BN [P-6m2], sheet, 2 layers / LDA (remark: doubtful) / electron affinity (EA) 1.82 eV [measured: BN (cubic, F-43m): electron affinity -0.3 eV]
InSb3Se4S2, nanosheet / PBEsol / formation energy per atom -0.32 eV atom⁻¹
rhombohedral graphite (carbon) [No. 166], nanosheet, 4L / LDA (VWN) (remark: doubtful: it includes the strain energy of another functional's geometry) / cleaving energy 0.16 J m⁻²
In2Sb2SeTe5 [No. 8] / PBE+D3 / formation energy per atom -0.25 eV atom⁻¹
Sc2O3 (scandia) [No. 164], (0001) slab, 16.7 Å thick layer / PBEsol / E_vac − E_VBM 6.95 eV
Na3N (sodium nitride) [No. 191] / PBEsol / V/N 20.0 Å³ per atom [measured: Na3N (Pm-3m): volume 26.37 Å³/atom (293 K, diffraction)]
Bi2Sb2Te5Se [No. 8], nanosheet, 2L / HSE06 (remark: doubtful) / electron affinity (EA) 4.65 eV
CdHgSe2 [P1], neutral Se vacancy (site 4 of 6), 24-atom cell / r²SCAN+D4 / calculated largest eigenvalue gap in the neighborhood of the Fermi level 0.893 eV / calculated HOMO-LUMO gap 0.893 eV
Zr8N8Cl6IBr, nanosheet / HSE06@PBE / calculated band gap E_g 3.14 eV
InAlPSb [No. 160], (11-20) slab, 10.7 Å thick layer / r²SCAN / electron affinity (EA) 4.14 eV
HfTaSSe3 [No. 8], nanosheet, 1L / vdW-DF / workfunction 4.99 eV
PdSe2O5 [No. 15] / rVV10 / mean separation ⟨d⟩ between palladium and its 4 closest neighbors 2.059 Å
Cu3Al [P4/mmm] / PBE / electronic density of states near the Fermi level (within about 0.4 eV) 0.294 states/eV per atom
LiAg3C2O6 [No. 1] / SevenNet-0 (machine-learned potential) / Debye temperature (elastic) 199.8 K
NbIrSi [No. 62], (001) slab, 14.5 Å thick layer / LDA (remark: doubtful: it includes the strain energy of another functional's geometry) / surface formation energy 3.41 J m⁻²
cubic tungsten(VI) oxide, neutral oxygen monovacancy, 32-site supercell, μ_W at the W-rich limit / LDA (remark: doubtful: it includes the strain energy of another functional's geometry) / ΔE_f 0.55 eV
β-gallium(III) oxide, (001) slab, 5.6 Å thick layer / PBEsol / electron affinity (EA) 5.39 eV [measured: Ga2O3 (C2/m): electron affinity 4 eV]
SiGeO4 [C2221] / HSE06 / calculated band gap E_g 6.12 eV
Al2Ga2PAs2Sb [No. 3] / PBE / Vickers hardness predicted by an empirical model 5.760 GPa / aggregate compressional wave velocity V_P 5.172 km s⁻¹ / speed of sound (shear waves, polycrystal) 3.009 km s⁻¹ / Debye temperature (elastic) 342.5 K
CaCu5-type LaCu5 [P6/mmm], neutral Cu interstitial, 36-atom cell / PBE+D4 / electronic density of states near the Fermi level (within about 0.4 eV) 0.546 states/eV per atom
ordered Mo0.5W0.5S2 [No. 12], nanosheet, 1L / PBE+D3(BJ) / nearest-neighbor distance averaged over all atoms 2.405 Å / height difference Δz between the highest and lowest atoms 3.143 Å / cell parameter a 3.157 Å / cell parameter along the b axis 5.469 Å
ordered Cd0.5Zn0.5S [No. 156], antimony-on-cadmium substitution, x_Sb = 25% / mBJ / calculated HOMO-LUMO gap 0.428 eV
Ba3SrSi8 [C2/m], Ge substituting for Si (site 3 of 4), 1 in 24 / PBEsol / electronic density of states near the Fermi level (within about 0.4 eV) 0.329 states/eV per atom
ZnSe (zinc(II) selenide), (110) slab, 6.1 Å thick layer / HSE06@PBE / electron affinity (EA) 3.54 eV [measured: electron affinity 4.12 eV ((110) face, photoemission ionisation energy minus band gap)]